Formula	Space group	System	observed	Functional	Result
Sc2O3	Pbcn	-	Sc2O3 (cubic, Ia-3): shear modulus 90 GPa (293 K), Young's modulus 200 GPa	DFT (r2SCAN)	shear modulus μ 94 GPa; Young's modulus 242 GPa
La3BeCN2(110) surface	P4/mmm	-	-	DFT (r2SCAN)	work function Φ 1.95 eV
Ta3Co4Be7B	Fm-3m	-	-	DFT (r2SCAN)	shear modulus μ 135 GPa; Young's modulus 335 GPa
CaCuGe3	Pm-3n	-	-	DFT (r2SCAN)	density 5.59 g cm⁻³; cohesive energy (E_coh) 3.68 eV/atom; density of states at the Fermi level 0.332 per eV per atom
MnN	Cm	-	MnN (theta-MnN, tetragonally distorted NaCl type, I4/mmm): ordered moment 3.3 μB (for Mn, 300 K, neutron powder diffraction)	DFT (r2SCAN)	largest atomic magnetic moment 3.33 μ_B; spontaneous magnetization 0.09 T; absolute spin polarisation at the Fermi level 6 %; ferromagnetic stabilization energy relative to the lowest competing magnetic order -127 meV per magnetic atom
Cs2RbLuH6	Fm-3m	gap: HSE06, wavelength: 589, thickness: 500	-	an independent-particle absorption spectrum (r2SCAN, shifted to HSE06's gap)	computed optical absorption edge minus bandgap 0.00 eV; index of refraction n for 589 nm light 1.76; optical birefringence at 589 nm 0.000
LiMg2Hg2AlS6(210) surface	P1	-	-	r2SCAN+rVV10	E_surf 0.57 J m⁻²
Tm3AlO6	R-3	-	-	DFT (r2SCAN)	density 8.41 g cm⁻³; decomposition energy ΔEd (compound minus competing phases) 38 meV/atom
Cs3K2Ti8O18	Pm	-	-	DFT (r2SCAN)	largest atomic magnetic moment 0.25 μ_B; spontaneous magnetization 0.00 T; absolute spin polarisation at the Fermi level 2 %; ferromagnetic stabilization energy relative to the lowest competing magnetic order -4 meV per magnetic atom
Hf3CuHgB5	P-3m1	-	-	DFT (r2SCAN)	computed Eg 0.00 eV
MgPdO3	R-3	-	-	r2SCAN+rVV10	density 5.69 g cm⁻³; decomposition energy ΔEd (compound minus competing phases) 12 meV/atom; cohesive energy (E_coh) 4.51 eV/atom
ordered MnCoNiSn0.5Ge0.5	P-4m2	-	-	DFT (r2SCAN)	largest atomic magnetic moment 3.80 μ_B; spontaneous magnetization 1.34 T; absolute spin polarisation at the Fermi level 32 %; ferromagnetic stabilization energy relative to the lowest competing magnetic order 97 meV per magnetic atom